Relaxed structures from a DFT study of Li on Al's site in Y3Al5O12 (Ia-3d)

They can include metastable forms and reference structures, such as a clean host or a free molecule. Learned potentials proposed many of the starting structures, and made any amorphous part.

A periodic cell (Al19LiO48Y12, charge +1, atomic moments summing to 0.9 μB), relaxed in r2SCAN with forces of up to 0.60 eV/Å left:
80
Lattice="6.0052 6.0052 -6.0052 6.0052 6.0052 6.0052 6.0052 -6.0052 -6.0052" pbc="T T T"
Al 12.009 0.004 -11.991
O 11.663 0.613 -10.208
Al 10.508 0.015 -9.011
O 13.297 2.403 -8.642
O 9.358 1.212 -8.39
Al 12.022 3 -7.506
O 8.407 3.366 -7.202
O 7.839 -0.41 -6.526
O 6.616 -4.193 -6.397
O 11.412 1.762 -6.401
O 12.535 4.235 -6.31
Al 9.051 -1.531 -5.95
Al 6.059 0.023 -5.985
Y 9.001 1.497 -5.983
Al 9.023 4.507 -5.996
Y 15.012 4.516 -5.944
O 6.659 1.794 -5.542
O 10.246 -0.38 -5.353
O 7.827 5.675 -5.367
O 13.703 6.346 -5.369
O 14.403 2.635 -4.807
O 9.665 3.405 -4.767
O 8.512 -2.76 -4.739
Y 5.988 -3.024 -4.523
Y 12.011 2.856 -4.512
Al 5.981 3.017 -4.499
O 11.304 5.734 -4.264
O 6.396 -0.637 -4.22
O 12.373 0.607 -4.203
O 10.142 6.43 -4.064
O 8.664 1.246 -3.62
O 15.376 4.817 -3.624
O 4.758 2.418 -3.379
O 7.192 3.611 -3.385
O 13.224 8.435 -3.4
Y 4.486 0.019 -3.08
Al 3.005 -2.991 -2.992
Al 7.496 0.074 -3.043
Al 8.979 3.009 -2.97
Al 15.001 3.047 -3.032
Al 8.958 -2.769 -2.92
Y 10.52 0.05 -2.942
Y 7.528 5.925 -2.945
Y 13.499 6.084 -2.946
O 4.815 -2.425 -2.65
O 13.153 3.696 -2.711
O 10.792 2.388 -2.621
O 2.599 1.256 -2.435
Li 10.642 5.657 -2.375
O 8.605 -1.111 -2.347
O 9.178 4.695 -2.249
O 6.342 0.641 -1.857
O 5.643 5.397 -1.799
O 11.858 6.724 -1.678
Y 5.997 3.044 -1.52
Al 12.007 3.033 -1.515
Y 12.024 8.956 -1.488
O 9.567 8.632 -1.26
O 8.332 2.547 -1.19
O 3.564 3.401 -1.244
O 4.196 -0.363 -0.701
O 7.77 6.389 -0.585
O 10.201 0.368 -0.549
O 11.401 4.244 -0.393
Al 5.978 0.059 -0.155
Y 2.981 1.488 -0.173
Al 8.956 1.477 0.044
Y 8.974 4.476 -0.006
Al 6 5.991 0.006
Al 9.006 7.5 -0.013
O 5.385 1.837 0.291
O 6.595 4.233 0.377
O 11.394 10.222 0.36
O 10.229 6.379 0.587
O 9.606 2.617 1.226
Al 5.977 3.01 1.492
O 8.645 4.796 2.418
O 4.748 3.561 2.655
Al 7.503 5.995 3.012
O 6.376 5.426 4.238

A periodic cell (Al19LiO48Y12, charge +3, atomic moments summing to 0.9 μB), relaxed in r2SCAN with forces of up to 0.21 eV/Å left:
80
Lattice="6.0052 6.0052 -6.0052 6.0052 6.0052 6.0052 6.0052 -6.0052 -6.0052" pbc="T T T"
O 11.61 0.639 -10.208
Al 10.455 0.012 -9.017
Al 8.993 3.004 -8.968
O 13.277 2.402 -8.661
O 9.329 1.211 -8.378
Al 12.017 3.015 -7.514
O 8.375 3.383 -7.21
O 7.791 -0.4 -6.514
O 6.593 -4.19 -6.385
O 11.448 1.753 -6.42
O 12.562 4.254 -6.344
Al 9.028 -1.528 -5.961
Al 11.984 -0.02 -6.013
Y 9.015 1.487 -6.038
Al 8.991 4.515 -6
Y 15 4.536 -5.971
Al 6.07 0.056 -5.886
O 6.654 1.815 -5.531
O 10.23 -0.379 -5.378
O 13.718 6.425 -5.436
O 7.819 5.705 -5.341
O 14.401 2.629 -4.832
O 9.62 3.337 -4.831
O 8.491 -2.751 -4.745
Y 5.961 -3.003 -4.524
Y 12.032 2.891 -4.532
Al 6.011 3.067 -4.475
O 6.362 -0.648 -4.186
O 12.387 0.594 -4.235
O 11.46 5.355 -4.226
O 15.331 4.831 -3.652
O 10.304 5.992 -3.708
O 8.635 1.196 -3.637
O 4.78 2.458 -3.371
O 13.2 8.433 -3.381
O 7.262 3.662 -3.343
Al 8.986 2.898 -3.104
Y 4.482 0.039 -3.026
Y 10.517 0.023 -2.984
Al 7.475 0.05 -3.013
Al 14.993 3.058 -3.044
Y 7.377 6.038 -2.986
Y 13.496 6.097 -3.038
Al 8.947 -2.766 -2.927
O 9.485 5.091 -2.932
O 10.773 2.434 -2.669
O 13.176 3.663 -2.682
O 4.793 -2.418 -2.641
O 2.606 1.261 -2.44
O 8.594 -1.12 -2.338
Li 10.875 5.319 -1.864
O 6.35 0.691 -1.826
O 5.602 5.388 -1.815
O 11.86 6.743 -1.642
Y 5.972 3.04 -1.495
Al 12.006 2.997 -1.529
Y 12.018 9.04 -1.478
O 8.487 2.781 -1.253
O 9.576 8.621 -1.281
O 3.576 3.41 -1.246
O 4.186 -0.354 -0.662
O 7.817 6.309 -0.671
O 10.198 0.4 -0.601
O 11.335 4.254 -0.446
Y 2.94 1.505 -0.196
Al 5.973 0.056 -0.128
Al 11.987 0.028 0.004
Al 8.983 1.544 -0.033
Al 9.001 7.498 -0.044
Y 8.892 4.5 0.228
O 5.305 1.771 0.394
O 6.563 4.205 0.392
O 11.407 10.26 0.382
O 10.214 6.371 0.599
O 9.582 2.617 1.246
Al 5.937 2.988 1.521
O 8.632 4.799 2.445
O 4.733 3.596 2.667
Al 7.49 6.018 3.014
O 6.369 5.446 4.235

A periodic cell (Al19LiO48Y12), relaxed in r2SCAN with forces of up to 0.19 eV/Å left:
80
Lattice="6.0052 6.0052 -6.0052 6.0052 6.0052 6.0052 6.0052 -6.0052 -6.0052" pbc="T T T"
Al 12.006 0.002 -12.004
O 11.663 0.612 -10.212
Al 10.514 0.015 -9.005
Al 9.011 3.012 -8.988
O 13.312 2.393 -8.649
O 9.347 1.207 -8.393
Al 12.043 2.992 -7.509
O 8.415 3.371 -7.192
O 7.83 -0.41 -6.526
O 6.619 -4.196 -6.397
O 11.414 1.774 -6.394
O 12.56 4.228 -6.325
Al 9.045 -1.529 -5.957
Al 6.049 0.013 -5.983
Y 8.988 1.497 -5.993
Al 9.031 4.523 -5.97
Y 15.009 4.509 -5.945
O 6.655 1.794 -5.544
O 10.248 -0.377 -5.367
O 7.772 5.653 -5.416
O 13.729 6.34 -5.366
O 14.41 2.639 -4.799
O 9.641 3.379 -4.763
O 8.506 -2.737 -4.734
Y 5.997 -3.033 -4.525
Y 11.974 2.931 -4.506
Al 5.986 3.02 -4.499
O 11.325 5.723 -4.293
O 6.397 -0.633 -4.206
O 12.375 0.631 -4.203
O 9.986 6.417 -4.157
O 8.656 1.235 -3.608
O 15.375 4.815 -3.614
O 4.77 2.423 -3.37
O 7.208 3.614 -3.392
O 13.22 8.441 -3.394
Y 4.498 0.014 -3.054
Al 7.491 0.066 -3.016
Y 10.52 0.051 -2.959
Al 14.999 3.043 -3.018
Y 7.616 5.909 -3.006
Y 13.436 6.079 -2.982
Al 8.976 -2.785 -2.924
Al 8.985 2.998 -2.949
O 13.157 3.685 -2.701
O 4.826 -2.444 -2.649
O 10.788 2.389 -2.607
Li 10.573 5.759 -2.539
O 2.612 1.254 -2.423
O 8.615 -1.122 -2.348
O 9.198 4.666 -2.195
O 6.344 0.625 -1.822
O 5.672 5.407 -1.807
O 11.826 6.712 -1.671
Al 12.008 3.036 -1.506
Y 6.008 3.055 -1.519
Y 12.021 8.946 -1.485
O 9.579 8.629 -1.256
O 8.324 2.535 -1.179
O 3.571 3.396 -1.235
O 4.199 -0.38 -0.729
O 10.204 0.366 -0.555
O 7.783 6.395 -0.585
O 11.413 4.23 -0.359
Al 5.955 0.06 -0.083
Y 3.026 1.467 -0.105
Al 8.963 1.474 0.048
Y 8.988 4.482 0
Al 6.017 6.008 -0.002
Al 9.012 7.503 -0.005
O 5.406 1.865 0.264
O 6.6 4.246 0.39
O 11.38 10.213 0.358
O 10.232 6.384 0.605
O 9.605 2.617 1.23
Al 5.975 3.006 1.491
O 8.647 4.798 2.437
O 4.756 3.578 2.653
Al 7.505 6.009 3.014
O 6.359 5.423 4.218

A periodic cell (Al39LiO96Y24, charge -2), relaxed in r2SCAN:
160
Lattice="0 0 -12.0104 0 12.0104 0 12.0104 0 0" pbc="T T T"
Al 0.012 0 -12.003
Y 9 4.51 -12.002
Al 6 6.018 -12.003
Y 3.004 7.519 -12
Y 9 10.523 -11.998
Al 6.028 11.99 -11.996
Y 3.032 1.498 -11.917
O 0.588 7.793 -11.657
O 11.392 10.217 -11.654
O 5.416 1.787 -11.646
O 6.603 4.222 -11.646
O 7.826 0.391 -11.448
O 4.212 5.647 -11.42
O 10.213 6.379 -11.417
O 1.782 11.62 -11.435
O 9.627 2.647 -10.801
O 2.346 3.449 -10.804
O 8.399 8.644 -10.798
O 3.592 9.373 -10.795
Y 0.008 2.99 -10.496
Al 5.992 3.006 -10.507
Al 11.982 8.998 -10.521
Y 5.976 9.101 -10.506
O 5.766 11.316 -10.299
O 11.643 0.601 -10.228
O 0.352 5.421 -10.225
O 6.369 6.595 -10.227
O 3.242 1.29 -9.702
O 8.635 4.797 -9.618
O 2.627 7.213 -9.625
O 9.375 10.79 -9.61
O 7.227 2.427 -9.399
O 4.776 3.62 -9.385
O 10.775 8.388 -9.384
O 1.182 9.57 -9.399
Y 1.604 -0.001 -9.008
Li 4.504 0.001 -9.008
Y 7.404 0 -9.008
Al 10.509 0 -9.008
Al 2.98 2.988 -9.028
Al 8.997 2.995 -9.008
Al 1.495 6.005 -9.008
Y 4.502 6.006 -9.007
Al 7.496 6.005 -9.008
Y 10.499 6.006 -9.007
Al 2.98 9.022 -8.987
Al 8.996 9.015 -9.008
O 1.183 2.44 -8.617
O 10.776 3.623 -8.632
O 4.776 8.39 -8.63
O 7.226 9.583 -8.618
O 9.375 1.221 -8.407
O 2.627 4.798 -8.391
O 8.635 7.214 -8.397
O 3.241 10.72 -8.313
O 6.369 5.416 -7.789
O 0.352 6.59 -7.791
O 11.643 11.408 -7.788
O 5.767 0.695 -7.718
Y 5.977 2.91 -7.51
Al 11.982 3.013 -7.495
Y 0.008 9.021 -7.52
Al 5.992 9.005 -7.509
O 3.592 2.638 -7.221
O 8.399 3.367 -7.218
O 2.346 8.561 -7.211
O 9.626 9.364 -7.215
O 1.781 0.39 -6.581
O 10.213 5.631 -6.598
O 4.212 6.363 -6.595
O 7.825 11.619 -6.568
O 11.392 1.793 -6.362
O 0.588 4.218 -6.36
O 6.603 7.789 -6.369
O 5.416 10.224 -6.37
Y 3.032 10.512 -6.097
Al 0.011 0 -6.013
Al 6.028 0.021 -6.02
Al 3.016 1.499 -6.003
Y 9 1.488 -6.018
Y 3.004 4.492 -6.016
Al 8.997 4.494 -6.003
Al 6 5.992 -6.013
Al 12.005 6.002 -6.002
Al 2.993 7.49 -5.99
Y 9 7.501 -6.014
Al 9.036 10.498 -5.995
O 6.662 1.797 -5.559
O 5.396 4.205 -5.637
O 11.409 7.787 -5.636
O 0.609 10.221 -5.641
O 4.232 0.378 -5.388
O 7.787 5.63 -5.396
O 1.783 6.354 -5.382
O 10.243 11.635 -5.385
O 2.405 2.639 -4.787
O 9.609 3.372 -4.784
O 3.612 8.639 -4.803
O 8.42 9.362 -4.79
Y 0.008 2.994 -4.499
Al 6.015 3.018 -4.487
Al 0.011 9.006 -4.514
Y 6.004 9.019 -4.516
O 0.373 0.611 -4.211
O 11.639 5.396 -4.212
O 5.635 6.599 -4.22
O 6.381 11.393 -4.21
O 8.656 1.217 -3.587
O 3.373 4.788 -3.598
O 9.38 7.214 -3.612
O 2.639 10.792 -3.592
O 4.796 2.413 -3.36
O 7.225 3.626 -3.352
O 1.22 8.398 -3.378
O 10.806 9.602 -3.377
Al 1.512 0 -3.003
Y 4.506 0 -3.003
Al 7.513 0 -3.003
Y 10.519 0.001 -3.003
Al 3.008 2.995 -2.99
Al 9.013 3.006 -3
Y 1.504 6.005 -3.003
Al 4.504 6.005 -3.003
Y 7.504 6.005 -3.003
Al 10.509 6.005 -3.003
Al 3.008 9.015 -3.016
Al 9.013 9.004 -3.006
O 7.225 8.385 -2.654
O 10.806 2.409 -2.629
O 1.221 3.612 -2.628
O 4.796 9.599 -2.645
O 2.639 1.219 -2.413
O 9.38 4.796 -2.394
O 3.373 7.222 -2.409
O 8.656 10.794 -2.418
O 6.381 0.618 -1.796
O 5.635 5.411 -1.786
O 11.639 6.614 -1.794
O 0.373 11.4 -1.794
Al 0.012 3.005 -1.491
Y 6.004 2.993 -1.489
Y 0.008 9.016 -1.507
Al 6.015 8.993 -1.518
O 8.421 2.649 -1.215
O 3.612 3.371 -1.202
O 9.61 8.638 -1.221
O 2.405 9.372 -1.219
O 10.243 0.376 -0.62
O 1.783 5.656 -0.623
O 7.787 6.381 -0.61
O 4.232 11.633 -0.618
O 0.609 1.79 -0.364
O 11.409 4.224 -0.369
O 5.396 7.806 -0.369
O 6.662 10.214 -0.447
Al 9.037 1.513 -0.01
Al 2.993 4.521 -0.015
Al 12.005 6.008 -0.004
Al 8.997 7.517 -0.002
Al 3.016 10.512 -0.003

A periodic cell (Al39LiO96Y24, charge +2, atomic moments summing to 1.8 μB), relaxed in r2SCAN with forces of up to 0.40 eV/Å left:
160
Lattice="0 0 -12.0104 0 12.0104 0 12.0104 0 0" pbc="T T T"
Al 12.003 0.004 -11.992
Al 8.977 1.494 -12.008
Al 3.018 4.484 -11.985
Al 12.007 5.992 -12.009
Al 3.017 10.521 -11.981
Y 9.003 10.498 -12.005
O 5.358 1.781 -11.672
O 6.588 4.21 -11.634
O 0.595 7.778 -11.64
O 11.417 10.231 -11.637
O 7.723 0.362 -11.409
O 4.214 5.628 -11.374
O 10.222 6.361 -11.4
O 1.852 11.707 -11.328
O 9.606 2.616 -10.797
O 2.494 3.253 -10.766
O 8.385 8.626 -10.801
O 3.641 9.393 -10.772
Al 5.975 2.986 -10.52
Y 11.993 2.978 -10.527
Y 6.021 8.869 -10.515
Al 11.98 8.988 -10.517
O 11.655 0.609 -10.214
O 0.385 5.381 -10.217
O 6.373 6.599 -10.222
O 5.455 11.514 -10.237
O 4.463 0.223 -9.694
O 8.651 4.784 -9.609
O 2.636 7.239 -9.63
O 9.364 10.805 -9.627
O 7.218 2.407 -9.405
O 4.75 3.558 -9.371
O 10.765 8.396 -9.384
O 1.18 9.585 -9.392
Y 7.539 0.077 -9.006
Al 9.017 3.006 -9.015
Y 4.514 6.048 -8.98
Al 7.511 5.987 -9.004
Y 10.503 6.007 -9.011
Al 1.475 6.07 -9.015
Al 2.966 8.986 -9.011
Al 8.994 9.014 -9.015
Y 1.48 11.937 -8.953
Al 10.511 12.002 -9.021
Al 2.958 3.23 -8.942
O 1.303 2.368 -8.67
O 10.828 3.57 -8.654
O 7.173 9.667 -8.682
O 4.796 8.399 -8.63
O 9.376 1.206 -8.409
O 2.618 4.885 -8.374
O 8.61 7.231 -8.407
O 3.184 10.704 -8.302
Li 4.839 11.22 -8.056
O 6.365 5.398 -7.799
O 0.347 6.635 -7.795
O 11.647 11.393 -7.807
O 5.808 0.696 -7.714
Al 0.039 2.98 -7.523
Y 6.022 2.997 -7.504
Al 6.041 8.97 -7.506
Y 11.982 8.991 -7.506
O 3.577 2.615 -7.285
O 8.407 3.362 -7.233
O 2.367 8.605 -7.21
O 9.587 9.378 -7.229
O 1.764 0.377 -6.602
O 10.221 5.629 -6.625
O 4.227 6.384 -6.6
O 7.809 11.647 -6.588
O 5.398 10.251 -6.456
O 11.416 1.78 -6.394
O 0.621 4.213 -6.4
O 6.624 7.788 -6.361
Al 11.999 0.002 -5.994
Al 2.999 1.499 -6.032
Y 9.026 1.505 -5.996
Y 3.005 4.52 -5.967
Al 9.007 4.499 -6.014
Al 6.008 5.997 -5.997
Al 12.003 6.002 -6.008
Al 3.006 7.503 -5.987
Y 9.013 7.499 -5.994
Al 9.016 10.503 -5.994
Al 6.053 0.025 -5.944
Y 2.918 10.492 -5.942
O 6.639 1.797 -5.586
O 5.384 4.211 -5.647
O 11.393 7.792 -5.629
O 0.589 10.22 -5.632
O 4.217 0.36 -5.429
O 7.79 5.627 -5.406
O 1.784 6.369 -5.397
O 10.23 11.638 -5.401
O 2.412 2.637 -4.814
O 9.614 3.371 -4.795
O 3.612 8.643 -4.78
O 8.4 9.378 -4.781
Al 6.002 3.025 -4.496
Y 11.996 3.009 -4.519
Y 6.006 9.002 -4.498
Al 11.994 9.005 -4.494
O 0.355 0.608 -4.213
O 11.636 5.395 -4.226
O 5.638 6.614 -4.212
O 6.371 11.381 -4.224
O 8.645 1.212 -3.616
O 3.37 4.808 -3.624
O 9.37 7.221 -3.597
O 2.619 10.798 -3.598
O 4.781 2.409 -3.377
O 7.218 3.624 -3.368
O 1.211 8.413 -3.364
O 10.789 9.624 -3.357
Y 4.491 0.004 -3.061
Al 1.482 0 -3.007
Y 10.502 0.005 -2.986
Al 3.001 3.031 -3.04
Al 9.005 3.004 -3.005
Y 1.49 6.007 -3.002
Al 4.498 6.019 -2.997
Y 7.508 6.01 -2.998
Al 10.506 6 -3.004
Al 2.996 9.009 -2.981
Al 9.003 9.008 -2.994
Al 7.515 12.008 -3.031
O 1.21 3.607 -2.652
O 10.786 2.394 -2.637
O 7.207 8.424 -2.615
O 4.78 9.627 -2.632
O 2.625 1.229 -2.438
O 9.376 4.785 -2.392
O 3.358 7.224 -2.383
O 8.619 10.798 -2.377
O 6.365 0.624 -1.849
O 5.625 5.394 -1.787
O 11.645 6.596 -1.787
O 0.382 11.423 -1.759
Y 6.004 3.042 -1.518
Al 11.999 3.01 -1.519
Al 5.98 9.021 -1.49
Y 12.004 9.002 -1.496
O 8.382 2.622 -1.217
O 3.593 3.399 -1.244
O 9.609 8.639 -1.204
O 2.394 9.393 -1.185
O 4.204 11.656 -0.653
O 10.201 0.362 -0.58
O 1.788 5.603 -0.573
O 7.786 6.362 -0.598
O 0.607 1.787 -0.392
O 11.404 4.204 -0.362
O 5.392 7.772 -0.381
O 6.528 10.243 -0.3
Al 5.996 0.052 -0.154
Y 2.96 1.501 -0.207
Y 9.008 4.494 -0.006
Al 5.996 5.983 -0.009
Y 2.983 7.5 -0.002
Al 9.008 7.491 -0.001

A periodic cell (Al39LiO96Y24, charge +1, atomic moments summing to 0.9 μB), relaxed in r2SCAN with forces of up to 0.16 eV/Å left:
160
Lattice="0 0 -12.0104 0 12.0104 0 12.0104 0 0" pbc="T T T"
Al 8.967 1.487 -11.998
Al 3.019 4.482 -11.984
Y 2.986 7.502 -12.006
Al 3.025 10.518 -11.997
Y 8.997 10.497 -11.994
Al 12.005 12.007 -11.993
O 5.401 1.829 -11.734
O 6.604 4.228 -11.636
O 0.595 7.774 -11.647
O 11.407 10.222 -11.643
O 7.713 0.353 -11.398
O 4.218 5.625 -11.377
O 10.226 6.357 -11.404
O 1.827 11.678 -11.361
O 9.607 2.614 -10.797
O 2.491 3.256 -10.764
O 8.385 8.618 -10.803
O 3.655 9.401 -10.778
Al 5.986 2.999 -10.53
Y 11.997 2.961 -10.525
Y 6.012 8.855 -10.514
Al 11.975 8.982 -10.522
O 5.308 11.73 -10.27
O 11.651 0.6 -10.215
O 0.386 5.38 -10.217
O 6.374 6.598 -10.225
O 4.163 0.419 -10.057
O 8.654 4.783 -9.608
O 2.636 7.24 -9.638
O 9.364 10.794 -9.624
O 7.222 2.417 -9.416
O 4.75 3.542 -9.377
O 10.765 8.385 -9.388
O 1.175 9.572 -9.401
Y 7.494 0.07 -8.955
Al 9.014 2.996 -9.013
Y 4.513 6.046 -8.972
Al 7.511 5.984 -9.003
Y 10.504 6.002 -9.012
Al 1.478 6.07 -9.015
Al 2.968 8.998 -8.981
Al 8.994 9.016 -9.018
Y 1.504 11.905 -8.955
Al 10.505 11.996 -9.019
Al 2.959 3.222 -8.941
O 1.303 2.363 -8.67
O 10.829 3.561 -8.654
O 7.156 9.677 -8.704
O 4.789 8.383 -8.631
O 9.366 1.199 -8.409
O 2.619 4.882 -8.376
O 8.611 7.229 -8.412
Li 4.629 11.644 -8.376
O 3.161 10.687 -8.266
O 6.366 5.398 -7.803
O 0.341 6.617 -7.795
O 11.647 11.387 -7.806
O 5.841 0.717 -7.693
Y 6.02 2.939 -7.498
Al 0.04 2.968 -7.522
Al 6.007 9.019 -7.513
Y 11.997 8.982 -7.506
O 3.566 2.616 -7.278
O 8.411 3.355 -7.232
O 2.346 8.548 -7.206
O 9.593 9.366 -7.23
O 1.767 0.379 -6.599
O 10.218 5.623 -6.623
O 4.226 6.37 -6.594
O 7.842 11.618 -6.576
O 11.417 1.772 -6.392
O 0.62 4.203 -6.399
O 6.615 7.804 -6.385
O 5.394 10.253 -6.418
Al 6.062 0.03 -5.995
Al 2.997 1.496 -6.022
Y 9.02 1.491 -5.993
Y 3.017 4.508 -5.964
Al 9.005 4.49 -6.013
Al 6.009 5.998 -6.009
Al 12.003 5.992 -6.008
Al 2.997 7.485 -5.981
Y 9.007 7.495 -6.004
Y 2.969 10.482 -6.011
Al 9.04 10.49 -5.984
Al 0.003 12.002 -5.993
O 6.673 1.801 -5.551
O 5.392 4.204 -5.648
O 11.397 7.782 -5.628
O 0.599 10.211 -5.639
O 4.223 0.375 -5.424
O 7.79 5.628 -5.412
O 1.783 6.346 -5.385
O 10.249 11.629 -5.388
O 2.411 2.637 -4.805
O 9.618 3.369 -4.793
O 3.611 8.632 -4.786
O 8.416 9.361 -4.778
Al 6.018 3.025 -4.494
Y 12.001 2.998 -4.517
Y 6.009 9.015 -4.513
Al 12.005 9.001 -4.499
O 0.364 0.607 -4.209
O 11.636 5.385 -4.226
O 5.646 6.613 -4.218
O 6.383 11.38 -4.237
O 8.662 1.209 -3.607
O 3.377 4.804 -3.619
O 9.375 7.213 -3.595
O 2.627 10.795 -3.599
O 4.788 2.419 -3.375
O 7.232 3.634 -3.366
O 1.215 8.403 -3.367
O 10.797 9.614 -3.36
Y 4.501 0.006 -3.084
Al 3.005 3.024 -3.03
Al 9.013 3 -3.003
Y 1.495 6.002 -3.003
Al 4.504 6.022 -3.004
Y 7.514 6.011 -3.002
Al 10.511 5.993 -3.003
Al 3.001 9.011 -2.996
Al 9.008 9.003 -2.993
Al 1.494 12.005 -3.006
Al 7.521 12.004 -3.043
Y 10.511 12.009 -2.988
O 10.795 2.393 -2.634
O 1.214 3.608 -2.65
O 7.214 8.424 -2.612
O 4.787 9.618 -2.641
O 2.631 1.228 -2.433
O 9.383 4.782 -2.388
O 3.362 7.221 -2.388
O 8.625 10.793 -2.381
O 6.376 0.615 -1.858
O 5.629 5.399 -1.792
O 11.649 6.591 -1.788
O 0.379 11.416 -1.766
Al -0.001 3.003 -1.515
Y 6.005 3.053 -1.528
Y 0 9.003 -1.501
Al 5.984 9.023 -1.492
O 8.386 2.621 -1.213
O 3.588 3.396 -1.24
O 9.614 8.637 -1.204
O 2.399 9.382 -1.192
O 4.207 11.648 -0.697
O 10.196 0.359 -0.575
O 1.791 5.603 -0.572
O 7.791 6.364 -0.605
O 0.613 1.781 -0.389
O 11.411 4.198 -0.359
O 5.396 7.768 -0.387
O 6.517 10.24 -0.286
Al 5.99 0.058 -0.158
Y 2.994 1.483 -0.174
Y 9.011 4.491 -0.006
Al 0.001 5.987 0.001
Al 6 5.984 -0.014
Al 9.014 7.489 -0.005

A periodic cell (Al19LiO48Y12, charge +2, net moment 2 μB), relaxed in HSE06 with forces of up to 0.19 eV/Å left:
80
Lattice="6.0052 6.0052 -6.0052 6.0052 6.0052 6.0052 6.0052 -6.0052 -6.0052" pbc="T T T"
Al 12.003 0.01 -11.982
O 11.66 0.629 -10.214
Al 10.517 0.024 -9.018
O 13.287 2.415 -8.659
O 9.37 1.226 -8.395
Al 12.018 3.012 -7.517
O 8.401 3.39 -7.196
O 7.802 -0.366 -6.568
O 6.619 -4.203 -6.392
O 11.403 1.777 -6.41
O 12.534 4.245 -6.325
Al 9.02 -1.505 -5.976
Al 11.98 -0.009 -6.012
Y 9.006 1.526 -5.989
Al 9.024 4.529 -5.984
Y 15.006 4.517 -5.963
Al 6.04 0.011 -5.932
O 6.606 1.795 -5.62
O 10.211 -0.356 -5.38
O 13.714 6.354 -5.392
O 7.863 5.717 -5.33
O 8.495 -2.74 -4.765
O 14.401 2.642 -4.825
O 9.666 3.421 -4.769
Y 5.978 -3.031 -4.52
Y 12.019 2.858 -4.531
Al 5.963 3.012 -4.517
O 6.385 -0.632 -4.221
O 12.348 0.609 -4.209
O 11.471 5.624 -4.204
O 8.651 1.259 -3.642
O 15.375 4.835 -3.64
O 10.592 6.341 -3.638
O 4.744 2.411 -3.395
O 7.169 3.603 -3.395
O 13.213 8.433 -3.394
Y 4.471 0.013 -3.088
Al 7.492 0.087 -3.053
Al 14.997 3.053 -3.056
Al 3.002 -2.977 -2.994
Y 10.504 0.075 -2.952
Al 8.957 3.028 -2.978
Y 13.567 6.092 -2.983
Al 8.944 -2.747 -2.934
Y 7.503 5.933 -2.94
O 4.81 -2.401 -2.658
O 13.162 3.689 -2.717
O 10.793 2.411 -2.636
O 8.603 -1.09 -2.356
O 2.59 1.251 -2.448
O 9.142 4.716 -2.249
Li 10.78 5.215 -2.003
O 6.327 0.657 -1.881
O 5.639 5.393 -1.809
O 11.793 6.706 -1.74
Y 5.972 3.034 -1.531
Al 12.036 2.989 -1.531
Y 12.021 9.037 -1.508
O 3.552 3.419 -1.261
O 9.567 8.642 -1.27
O 8.314 2.561 -1.191
O 4.199 -0.337 -0.664
O 10.201 0.374 -0.562
O 7.751 6.39 -0.583
O 11.407 4.246 -0.45
Al 5.994 0.067 -0.201
Y 2.953 1.514 -0.217
Al 8.964 1.49 0.028
Y 8.894 4.473 0.014
Al 9 7.5 -0.032
O 5.346 1.798 0.323
O 6.561 4.218 0.364
O 11.398 10.236 0.354
O 10.214 6.354 0.564
O 9.603 2.634 1.217
Al 5.958 2.997 1.488
O 8.627 4.803 2.407
O 4.741 3.575 2.646
Al 7.484 5.998 2.997
O 6.367 5.428 4.233

A periodic cell (Al19LiO48Y12, charge +1, net moment 1 μB), relaxed in HSE06 with forces of up to 0.15 eV/Å left:
80
Lattice="6.0052 6.0052 -6.0052 6.0052 6.0052 6.0052 6.0052 -6.0052 -6.0052" pbc="T T T"
Al 12.009 0.001 -11.99
O 11.665 0.613 -10.206
Al 10.506 0.015 -9.013
O 13.294 2.405 -8.649
O 9.353 1.207 -8.394
Al 12.023 3.002 -7.509
O 8.408 3.365 -7.196
O 7.845 -0.404 -6.531
O 6.62 -4.19 -6.392
O 11.414 1.768 -6.398
O 12.534 4.23 -6.309
Al 6.059 0.023 -5.988
Y 8.999 1.5 -5.981
Al 9.024 4.513 -5.996
Al 9.051 -1.529 -5.949
Y 15.014 4.512 -5.944
O 6.657 1.797 -5.548
O 10.242 -0.375 -5.353
O 7.834 5.686 -5.359
O 13.711 6.336 -5.369
O 14.402 2.638 -4.809
O 9.667 3.406 -4.773
O 8.51 -2.761 -4.744
Y 5.988 -3.022 -4.519
Y 12.016 2.853 -4.515
Al 5.98 3.017 -4.502
O 11.294 5.746 -4.264
O 6.391 -0.634 -4.221
O 12.369 0.609 -4.197
O 10.196 6.421 -4.056
O 8.667 1.244 -3.624
O 15.371 4.82 -3.626
O 4.761 2.418 -3.377
O 7.189 3.614 -3.384
O 13.22 8.432 -3.393
Y 4.493 0.02 -3.083
Al 7.496 0.076 -3.05
Al 3.004 -2.99 -2.991
Al 8.977 3.011 -2.963
Al 15.004 3.048 -3.033
Al 8.955 -2.763 -2.922
Y 10.517 0.057 -2.939
Y 7.519 5.913 -2.941
Y 13.499 6.082 -2.933
O 4.818 -2.423 -2.655
O 13.15 3.697 -2.716
O 10.797 2.391 -2.624
O 8.612 -1.105 -2.354
O 2.603 1.252 -2.433
Li 10.626 5.647 -2.36
O 9.167 4.691 -2.236
O 6.343 0.639 -1.862
O 5.644 5.397 -1.805
O 11.851 6.713 -1.679
Y 5.996 3.043 -1.526
Al 12.012 3.033 -1.515
Y 12.021 8.945 -1.486
O 9.566 8.639 -1.257
O 8.328 2.545 -1.182
O 3.562 3.398 -1.241
O 4.194 -0.353 -0.701
O 7.769 6.386 -0.585
O 10.198 0.365 -0.55
O 11.401 4.235 -0.388
Al 5.986 0.06 -0.167
Y 2.98 1.491 -0.177
Al 8.955 1.476 0.047
Y 8.967 4.473 -0.008
Al 5.997 5.991 0.007
Al 9.003 7.5 -0.016
O 5.4 1.84 0.28
O 6.591 4.231 0.374
O 11.393 10.218 0.354
O 10.219 6.373 0.588
O 9.604 2.623 1.224
Al 5.979 3.008 1.492
O 8.65 4.802 2.424
O 4.752 3.554 2.66
Al 7.502 5.994 3.015
O 6.369 5.429 4.236
